Benchmark for Ba3Zr2S7 (P42/mnm)

Volume: calculated: r2SCAN+D4 26.71 Å³/atom; HSE06+D3 25.63 Å³/atom; HSE06 26.65 Å³/atom; GGA-PBE 27.05 Å³/atom; BLYP 28.42 Å³/atom; PBE0 26.7 Å³/atom; vdW-DF2 28.61 Å³/atom; SCAN 26.88 Å³/atom; LDA 25.27 Å³/atom; r²SCAN 26.94 Å³/atom; LAK 27.68 Å³/atom; revPBE+D3 26.09 Å³/atom; vdW-DF3-opt2 26.35 Å³/atom; GGA-PBEsol 25.94 Å³/atom | experiment: 26.32 Å³/atom (153 K, diffraction)
Lattice constant a: calculated: BEEF-vdW 7.164 Å; GGA-PBEsol 7.052 Å; LDA 6.996 Å; r²SCAN 7.125 Å; RPBE 7.221 Å; HSE06 7.097 Å; rVV10 7.159 Å; optB86b-vdW 7.088 Å; vdW-DF2 7.276 Å; rev-vdW-DF2 7.093 Å; optB88-vdW 7.12 Å; GGA-PBE 7.147 Å; r2SCANh 7.118 Å; PBE+D3 7.074 Å | experiment: 7.079 Å (n=2 Ruddlesden-Popper, with octahedral rotation, single crystal, single-crystal X-ray diffraction); 7.056 Å (153 K, diffraction); 7.071 Å (n=2 Ruddlesden-Popper, tetragonal, single crystal, 100 K, single-crystal X-ray diffraction)
Band gap: calculated: HSE06 1.58 eV; HSE06 with spin-orbit coupling, on the r2SCAN+rVV10 structure 1.57 eV; LDA 0.64 eV; CAM-B3LYP, on the r2SCAN+rVV10 structure 4.28 eV; r2SCAN-L 1.04 eV; revPBE 0.89 eV; an optimally tuned hybrid with spin-orbit coupling, on the r2SCAN+rVV10 structure 1.92 eV; MS2 1.09 eV; r²SCAN 1.12 eV; GGA-PBEsol 0.71 eV; optB86b-vdW 0.80 eV; optB88-vdW 0.85 eV; r2SCAN+D4 1.11 eV; HLE17, on the r2SCAN+rVV10 structure 1.13 eV | experiment: 1.28 eV (single crystal, 295 K, photoluminescence peak)
Lattice constant c: calculated: r2SCANh 25.43 Å; rev-vdW-DF2 25.27 Å; revPBE 25.64 Å; LDA 24.79 Å; r2SCAN+D3 25.34 Å; revTPSS 25.39 Å; GGA-PBEsol 25.04 Å; GGA-PBE 25.41 Å; revPBE+D3 25.12 Å; HSE06 25.34 Å; vdW-DF2 25.94 Å; r²SCAN 25.46 Å; PBE+D3 25.15 Å; PBE0 25.33 Å | experiment: 25.437 Å (n=2 Ruddlesden-Popper, with octahedral rotation, single crystal, single-crystal X-ray diffraction)
Young's modulus: calculated: r2SCAN+rVV10 65 GPa | experiment: 69 GPa (nanoindentation of a single crystal)
Lattice thermal conductivity at 300 K: calculated: r2SCAN+rVV10 1 W/(m K) | experiment: 1.06 W/(m K) (thermal conductivity, in the basal plane, 295 K); 0.45 W/(m K) (thermal conductivity, along c, 295 K, time-domain thermoreflectance)